Computed values

ordered MgMnS$_{1.5}$Se$_{0.5}$ (space group Cm), +3% uniaxial deformation along [001]
functional: HSE06
length of lattice vector a: 6.877 Å
b: 4.034 Å
lattice parameter c: 13.85 Å
volumetric mass density: 2.941 g/cm3
mean nearest-neighbour distance: 2.466 Å
shortest Mn–neighbor distance in the first coordination shell: 2.452 Å

Co$_{2}$Cu$_{3}$In$_{5}$ (space group P3m1), P = 16 GPa
functional: r2SCAN
length of lattice vector a: 2.919 Å
lattice parameter c: 20.78 Å
volumetric mass density: 9.561 g/cm3
mean nearest-neighbour distance: 2.568 Å
shortest Cu–neighbor distance in the first coordination shell: 2.384 Å
longest Cu–X distance (X = first-shell neighbor): 2.637 Å

PbBeS2 (space group R-3m), at 1.5 GPa
functional: r2SCAN
length of lattice vector a: 3.620 Å
lattice parameter c: 19.44 Å
volumetric mass density: 6.328 g/cm3
mean nearest-neighbour distance: 2.537 Å
mean distance d$_{avg}$ of the 6 nearest atoms from the Be site: 2.408 Å

GeMnO$_{2}$ (space group Cmc2$_{1}$)
functional: r²SCAN+rVV10
length of lattice vector a: 3.037 Å
b: 14.83 Å
lattice parameter c: 4.709 Å
volumetric mass density: 4.999 g/cm3
mean nearest-neighbour distance: 1.929 Å

C$_{2}$N$_{2}$NbTi$_{3}$ (space group R-3m)
functional: r2SCAN
length of lattice vector a: 3.060 Å
lattice parameter c: 30.00 Å
volumetric mass density: 5.907 g/cm3
mean nearest-neighbour distance: 2.145 Å
shortest Ti–neighbor distance in the first coordination shell: 2.135 Å
longest Ti–X distance (X = first-shell neighbor): 2.176 Å

C$_{10}$H$_{14}$FeN$_{4}$O$_{12}$ (space group P-1), P = 8 GPa
functional: r²SCAN+rVV10
remark: doubtful: two programs disagree under rVV10
length of lattice vector a: 4.755 Å
b: 7.056 Å
lattice parameter c: 8.991 Å
shortest Fe–neighbor distance in the first coordination shell: 1.985 Å
longest Fe–X distance (X = first-shell neighbor): 2.082 Å
experimental value: C10H14FeN4O12 (P-1): a = 5.036, b = 9.626, c = 8.128 Å (292 K, X-ray diffraction, on the paper's own axes)

α-PbO2-type O$_{2}$Sn, +2.4% uniaxial deformation along [001]
functional: HSE06
length of lattice vector a: 4.669 Å
b: 5.726 Å
lattice parameter c: 5.357 Å
volumetric mass density: 6.989 g/cm3
mean nearest-neighbour distance: 2.037 Å
shortest Sn–neighbor distance in the first coordination shell: 2.037 Å
experimental value: O2Sn (Pbcn): a = 4.714, b = 5.727, c = 5.214 Å (powder, X-ray diffraction, on the paper's own axes); unstrained O2Sn (tetragonal, P42/mnm): density = 6.9 g/cm³

S$_{5}$Sn$_{6}$ (space group C2/m), +0.8% uniaxial deformation along [001]
functional: r2SCAN
length of lattice vector a: 7.031 Å
b: 12.82 Å
lattice parameter c: 6.639 Å
volumetric mass density: 5.237 g/cm3
mean nearest-neighbour distance: 2.666 Å
shortest S–neighbor distance in the first coordination shell: 2.638 Å

La2HfN2S2 (space group I4/mmm)
functional: PBEsol
length of lattice vector a: 4.211 Å
lattice parameter c: 14.48 Å
volumetric mass density: 7.094 g/cm3
mean nearest-neighbour distance: 2.415 Å

Cr4AgZnS8 (space group F-43m)
functional: r2SCAN
length of lattice vector a: 10.07 Å
volumetric mass density: 4.143 g/cm3
mean nearest-neighbour distance: 2.370 Å

MoNi$_{4}$Pd$_{2}$Zn (space group P-4m2)
functional: r2SCAN
length of lattice vector a: 3.669 Å
lattice parameter c: 7.414 Å
volumetric mass density: 10.13 g/cm3
mean nearest-neighbour distance: 2.578 Å

BaMg$_{2}$P$_{2}$ (space group I4/mmm)
functional: HSE06
length of lattice vector a: 4.222 Å
lattice parameter c: 13.39 Å
volumetric mass density: 3.448 g/cm3
mean nearest-neighbour distance: 2.767 Å

ordered MoIn$_{0.5}$Ga$_{0.5}$O$_{4}$ (space group Imm2)
functional: r2SCAN
length of lattice vector a: 6.569 Å
b: 6.630 Å
lattice parameter c: 6.254 Å
volumetric mass density: 6.150 g/cm3
mean nearest-neighbour distance: 1.961 Å
shortest Mo–neighbor distance in the first coordination shell: 1.878 Å

Bi$_{2}$O$_{6}$Te (space group Cmce), -2% (100) biaxial strain
functional: r2SCAN
length of lattice vector a: 5.456 Å
b: 16.32 Å
lattice parameter c: 5.279 Å
volumetric mass density: 9.068 g/cm3
mean nearest-neighbour distance: 2.054 Å
shortest O–neighbor distance in the first coordination shell: 1.861 Å

Ag5Cu3 (space group Amm2)
functional: r2SCAN
length of lattice vector a: 2.866 Å
b: 5.772 Å
lattice parameter c: 14.66 Å
volumetric mass density: 9.994 g/cm3
mean nearest-neighbour distance: 2.627 Å
shortest Ag–neighbor distance in the first coordination shell: 2.639 Å

Br$_{6}$IK (space group P-1)
functional: r2SCAN
length of lattice vector a: 5.429 Å
b: 7.370 Å
lattice parameter c: 8.222 Å
volumetric mass density: 3.547 g/cm3
mean nearest-neighbour distance: 2.700 Å

C$_{14}$H$_{10}$N$_{4}$S$_{4}$ (space group C2/m), -2.4% uniaxial deformation along [001]
functional: r²SCAN+D3(BJ)
length of lattice vector a: 27.73 Å
b: 3.245 Å
lattice parameter c: 7.747 Å
volumetric mass density: 1.752 g/cm3
mean nearest-neighbour distance: 1.202 Å
shortest H–neighbor distance in the first coordination shell: 1.021 Å

β-Cl$_{3}$NY$_{2}$ (space group C2/m)
functional: r2SCAN
length of lattice vector a: 15.78 Å
b: 3.826 Å
lattice parameter c: 10.53 Å
volumetric mass density: 3.605 g/cm3
mean nearest-neighbour distance: 2.503 Å
conventional unit cell angle β: 120.2 °

Ba$_{2}$SnTe$_{3}$ (space group C2/c)
functional: HSE06
length of lattice vector a: 15.31 Å
b: 6.954 Å
lattice parameter c: 9.663 Å
volumetric mass density: 5.283 g/cm3
mean nearest-neighbour distance: 3.242 Å
conventional unit cell angle β: 108.4 °

C$_{6}$Mo$_{2}$Si$_{3}$Zr (space group P3m1)
functional: r2SCAN
length of lattice vector a: 3.189 Å
lattice parameter c: 16.45 Å
volumetric mass density: 5.038 g/cm3
mean nearest-neighbour distance: 1.945 Å

F$_{7}$GaRbSc (space group Amm2), +2.4% uniaxial deformation along [001]
functional: HSE06
length of lattice vector a: 3.970 Å
b: 6.336 Å
lattice parameter c: 11.02 Å
volumetric mass density: 3.992 g/cm3
mean nearest-neighbour distance: 2.072 Å
shortest Rb–neighbor distance in the first coordination shell: 2.842 Å

Na2CaHfTe4 (space group P2/m)
functional: HSE06
length of lattice vector a: 7.612 Å
b: 4.304 Å
lattice parameter c: 7.860 Å
volumetric mass density: 5.248 g/cm3
mean nearest-neighbour distance: 3.021 Å
conventional unit cell angle β: 107.8 °

C$_{2}$GaSTi$_{4}$ (space group P-6m2)
functional: r2SCAN
length of lattice vector a: 3.136 Å
lattice parameter c: 12.27 Å
volumetric mass density: 5.042 g/cm3
mean nearest-neighbour distance: 2.262 Å

AlC$_{3}$Ga$_{2}$Mn$_{3}$Sc$_{6}$ (space group C2/m), -0.8% uniaxial deformation along [100]
functional: r2SCAN
length of lattice vector a: 9.695 Å
b: 6.433 Å
lattice parameter c: 7.401 Å
volumetric mass density: 4.666 g/cm3
mean nearest-neighbour distance: 2.220 Å
shortest C–neighbor distance in the first coordination shell: 1.838 Å

Sr2Zn3Al (space group P-6m2)
functional: r2SCAN
length of lattice vector a: 4.538 Å
lattice parameter c: 8.595 Å
volumetric mass density: 4.316 g/cm3
mean nearest-neighbour distance: 2.869 Å
shortest Zn–neighbor distance in the first coordination shell: 2.620 Å
longest Zn–X distance (X = first-shell neighbor): 2.620 Å

CGe$_{7}$Si$_{6}$ (space group R3m)
functional: r2SCAN
length of lattice vector a: 3.835 Å
lattice parameter c: 65.84 Å
volumetric mass density: 4.093 g/cm3
mean nearest-neighbour distance: 2.298 Å
shortest C–neighbor distance in the first coordination shell: 1.900 Å
longest C–X distance (X = first-shell neighbor): 1.900 Å

Bi$_{3}$O$_{2}$S$_{3}$ (space group I4/mmm), P = 4 GPa
functional: HSE06+D3
length of lattice vector a: 3.874 Å
lattice parameter c: 41.34 Å
volumetric mass density: 8.082 g/cm3
mean nearest-neighbour distance: 2.370 Å
shortest O–neighbor distance in the first coordination shell: 2.310 Å
longest O–X distance (X = first-shell neighbor): 2.310 Å
experimental value: Bi3O2S3 (I4/mmm) at ambient pressure: a = 3.967, c = 41.285 Å (diffraction)

CdO$_{3}$Sn (space group R-3c), +1% (0001) biaxial strain
functional: r2SCAN
length of lattice vector a: 5.626 Å
lattice parameter c: 13.70 Å
volumetric mass density: 7.403 g/cm3
mean nearest-neighbour distance: 2.102 Å
shortest Sn–neighbor distance in the first coordination shell: 2.076 Å
longest Sn–X distance (X = first-shell neighbor): 2.076 Å
experimental value: unstrained CdO3Sn (perovskite type, Pnma): density = 7.615 g/cm³ (X-ray cell volume)

C5H13Cl3N2Zn (space group P21), at 6 GPa
functional: HSE06+D3
length of lattice vector a: 6.205 Å
b: 7.517 Å
lattice parameter c: 9.274 Å
volumetric mass density: 2.162 g/cm3
mean nearest-neighbour distance: 1.236 Å
shortest N–neighbor distance in the first coordination shell: 1.020 Å
experimental value: C5H13Cl3N2Zn (P21): a = 7.038, b = 8.117, c = 9.754 Å (293 K, X-ray diffraction, on the paper's own axes)

K2SiAsP (space group Ima2)
functional: HSE06
length of lattice vector a: 6.231 Å
b: 13.16 Å
lattice parameter c: 6.977 Å
volumetric mass density: 2.463 g/cm3
mean nearest-neighbour distance: 2.725 Å

C$_{6}$N$_{6}$O$_{3}$ (space group P2$_{1}$)
functional: rVV10
length of lattice vector a: 5.790 Å
b: 7.563 Å
lattice parameter c: 9.149 Å
volumetric mass density: 1.783 g/cm3
mean nearest-neighbour distance: 1.266 Å
conventional unit cell angle β: 108.4 °
experimental value: a = 6.093, b = 7.504, c = 9.297 Å (293 K, on the paper's own axes)

Mn$_{2}$Te$_{6}$Ti (space group C2/m)
functional: rev-vdW-DF2
length of lattice vector a: 16.67 Å
b: 3.726 Å
lattice parameter c: 7.946 Å
volumetric mass density: 6.578 g/cm3
mean nearest-neighbour distance: 2.662 Å
conventional unit cell angle β: 109.2 °